calcium fluoride (CaF2) (Pnma, no. 62), (010) slab, 7.3 Å slab by PET-MAD-S 1.6+D3(BJ) (machine-learned potential) -> surface energy σ 0.86 J m-2; vs experiment: CaF2 (Fm-3m): surface energy 0.45 J/m² (experimental)
wurtzite gallium nitride (P63mc, no. 186) by PBEsol -> average volume per atom 11.4 Å³ per atom; vs experiment: volume 11.52 Å³/atom (diffraction)
Al3SbP2 (Cc, no. 9) by PBEsol (remark: doubtful: it includes the strain energy of another functional's geometry) -> enthalpy of formation -0.39 eV/atom
(100) WMoC surface (I-4m2, no. 119), 8.6 Å slab by r2SCAN -> calculated band gap 0.00 eV
HfNbN2 (P4/mmm) by RPBE (remark: doubtful: the cell and its end members may not have kept one structure) -> alloy formation enthalpy from the Fm-3m parent compounds HfN and NbN -7.941 meV per atom
orthorhombic palladium monogermanide by PBEsol -> average volume per atom 15.8 Å³ per atom; vs experiment: volume 15.75 Å³/atom (diffraction)
(100) ordered GaAs0.4Sb0.6 surface (Imm2, no. 44), 4.2 Å slab by PBEsol -> VBM depth below vacuum 4.99 eV
AgBP2S6 (C2, no. 5), 2D sheet, 3-layer slab by rVV10 -> VBM depth below vacuum 5.82 eV
ruthenium (Ru), slab cut parallel to the (0001) plane, slab thickness of about 9 Å by PBEsol+SOC -> electronic density of states near the Fermi level (within about 0.2 eV) 1.269 states/eV per atom
(100) NaGa4 surface (I4/mmm, no. 139), 8.4 Å slab by PBEsol -> E_vac − EF 3.90 eV
(110) zinc blende indium antimonide surface, 11.5 Å slab by LDA -> VBM depth below vacuum 4.62 eV; vs experiment: ionisation energy 4.77 eV (single crystal, (110) face, photoelectric threshold)
ScInGeSiO7 (P1, no. 1) by MACE-MPA-0 (machine-learned potential) -> polycrystalline shear wave velocity 3.507 km s⁻¹, Debye temperature (elastic) 501.9 K
CaMnBi2 (P4/nmm, no. 129) by PBEsol (remark: not the ground state) -> calculated band gap 0.00 eV; vs experiment: band gap 0 eV (a metal, no gap)
Ga2ScAlO6 (R3, no. 146) by MACE-MPA-0 (machine-learned potential) -> arithmetic mean of the Voigt and Reuss shear moduli 86.70 GPa, VRH Young's modulus 225.5 GPa, maximum zone-centre phonon frequency ω_max of the modelled cell 663.6 cm^-1, alloy formation enthalpy from the R32 parent compounds GaAlO3 and GaScO3 6.889 meV per atom, Poisson's ratio (Hill) 0.300, polycrystalline longitudinal sound velocity 7.748 km s⁻¹
(100) LuOs2Si2 surface (I4/mmm, no. 139), 6.2 Å slab by r²SCAN+rVV10 (remark: doubtful: it includes the strain energy of another functional's geometry) -> surface energy σ 2.83 J m-2
SnSSe (Imma, no. 74), neutral Sn-on-Se antisite defect, supercell of 24 atoms by PBE+D3(BJ) -> calculated highest occupied to lowest unoccupied eigenvalue gap 0.000 eV
Pd3Ni5 (Pm, no. 6) by PET-OMat-S (machine-learned potential) -> enthalpy of formation 0.08 eV/atom
TiCuAl2 (P4/mmm), (110) surface, 8.1 Å film by PBEsol -> surface energy σ 1.57 J m-2
ordered Hf0.8Zr0.2S2 (C2/m, no. 12) by MACE-MPA-0+D3(BJ) (machine-learned potential) (remark: without LO-TO splitting) -> highest Γ-point phonon frequency 331 cm^-1
β-germanium nitride (P63/m, no. 176) by PBE -> a-axis length 8.129 Å, unit-cell parameter c 3.114 Å; vs experiment: a = 8.032, c = 3.078 Å (β)
W5Re2 (C2/m, no. 12) by PET-OMat-S (machine-learned potential) (remark: without LO-TO splitting) -> highest Γ-point phonon frequency 207 cm^-1
ordered Sn0.2Ge0.4Si0.4 (Cm, no. 8) by r2SCAN -> a-axis length 21.23 Å, b-axis length 4.042 Å, unit-cell parameter c 5.724 Å, ρ 4.493 g/cc, mean NN distance 2.443 Å, β (conventional cell) 105.5 °
BiSbSeTe2 (R3m, no. 160), 2D sheet, 2-layer slab by PBE+D3(BJ) -> cleaving energy 0.49 J m-2
ordered In0.5Ga0.25Al0.25N (P3m1, no. 156) by PBE -> enthalpy of formation -0.29 eV/atom